Simulation summary

r2SCAN0 run on Pb3Sn2S2Te3 (space group R3m) finished: calculated minimum direct band gap = 1.372 eV
vdW-DF run on lead hafnium sulfide Pb3Hf2S7 (space group #139) finished: calculated minimum direct band gap = 1.270 eV
vdW-DF run on tetragonal ZrO2, under +1.5% shear between [100] and [001] finished: calculated minimum direct band gap = 3.991 eV; vs experiment: ZrO2 (tetragonal, P42/nmc): smallest direct gap = 5.87 eV (film, nanostructure, 5 nm layers in Al2O3 nanolaminate, Al2O3 absorption subtracted, optical transmission and reflection)
evGW0@r2SCAN run on Pb5S2Se2Te (space group #12) finished: calculated minimum direct band gap = 0.781 eV
r2SCAN+rVV10 run on C16H6N4O4 (space group P21), at 3 GPa finished: calculated minimum direct band gap = 1.464 eV
DFT-HSE06 run on Cd2Hg2ZnSe3S2 (space group Cm), -1% biaxial strain in the (100) plane finished: calculated minimum direct band gap = 0.994 eV, energy relative to the unstrained structure = 1.512 meV atom⁻¹, average in-plane stress (σ_xx + σ_yy)/2 (tensile > 0) = -0.828 GPa
r2SCAN50 run on GaHgSbSe (space group #160) finished: calculated minimum direct band gap = 2.436 eV
HSEsol run on calcium gallium oxide Ca2Ga2O5 (space group #46), +2.4% [010] uniaxial strain finished: calculated minimum direct band gap = 3.679 eV, median energy of optical transitions = 10.66 eV
DFT-HSE06 run on Al4BPAs4 (space group Imm2), on the lattice of Ga4BPAs4 finished: calculated minimum direct band gap = 1.370 eV
DFT-HSE06 run on Al6C3N2 (space group #166), -0.5% [1-100] uniaxial strain finished: calculated minimum direct band gap = 1.235 eV
DFT-HSE06 run on barium strontium cadmium telluride BaSr2CdTe4 (space group #10) finished: calculated minimum direct band gap = 1.458 eV, directional harmonic mean hole mass ⟨1/m_h*⟩⁻¹ = 0.335 mₑ
PBEsol+D3(BJ) run on BaSrCdP2 (space group Cmc21) finished: calculated minimum direct band gap = 0.808 eV
r2SCAN-L run on C10H8Br2F2N2Pd (space group #2), under an applied pressure of 0.5 GPa finished: calculated minimum direct band gap = 2.418 eV
DFT-HSE06 run on NiAs-type MgTe (space group P63/mmc), -1% uniaxial strain along [1-100] finished: calculated minimum direct band gap = 2.823 eV, directional harmonic mean hole mass ⟨1/m_h*⟩⁻¹ = 0.317 mₑ, energy relative to the unstrained structure = 0.305 meV atom⁻¹, uniaxial stress (+ tensile, − compressive) = -0.644 GPa; vs experiment: unstrained MgTe (F-43m): band gap = 3.6 eV
evGW@r2SCAN run on gold aluminum gallium sulfide Au2AlGaS4 (space group #23) finished: calculated minimum direct band gap = 2.136 eV
DFT (LDA) run on orthorhombic CdP2, (100) biaxial strain, ε = +2% finished: calculated minimum direct band gap = 1.298 eV; vs experiment: unstrained CdP2 (P43212): band gap = 2.06 eV (single crystal, 300 K)
HSE06+D3(BJ) run on C9H8BrNTe (space group #2) finished: calculated minimum direct band gap = 1.760 eV, directional harmonic mean hole mass ⟨1/m_h*⟩⁻¹ = 2.396 mₑ
DFT-r2SCAN run on Na2ZnBr4 (space group Cmmm), +2% biaxial strain in the (001) plane finished: calculated minimum direct band gap = 3.812 eV
GW (G0W0@r2SCAN) run on strontium lead hydride Sr2PbH8 (space group #12), lattice fixed to that of Sr2SnH8 finished: calculated minimum direct band gap = 3.172 eV
HSE06+D3 run on Mo3Se4Te2 (space group #156) finished: calculated minimum direct band gap = 1.118 eV
DFT-HSE06 run on MgZnGeSiAs4 (space group I-4) finished: calculated minimum direct band gap = 1.733 eV
DFT-HSE06 run on cesium beryllium antimonide CsBe4Sb3 (space group #123) (remark: doubtful) finished: calculated minimum direct band gap = 0.224 eV
DFT-r2SCAN run on Cu3Al3SeS5 (space group #157) finished: calculated minimum direct band gap = 1.600 eV
r2SCAN50 run on barium nickel oxide BaNiO2 (space group #63), (100) biaxial strain, ε = +1.6% finished: calculated minimum direct band gap = 6.696 eV